According to r²SCAN+D3(BJ), C8H18N4O6 (P2_1/c, No. 14) has an a of 7.711 angstrom, a unit-cell parameter b of 6.346 angstrom, a c-axis lattice parameter of 12.95 angstrom, a density ρ of 1.520 g/cc, a mean distance to the closest neighbouring atom of 1.127 angstrom and a β angle of the conventional unit cell of 113.5 °. In experiments on C8H18N4O6 (P21/c), a = 7.84, b = 6.46, c = 13.77 Å (250 K, neutron diffraction structure, on the paper's own axes).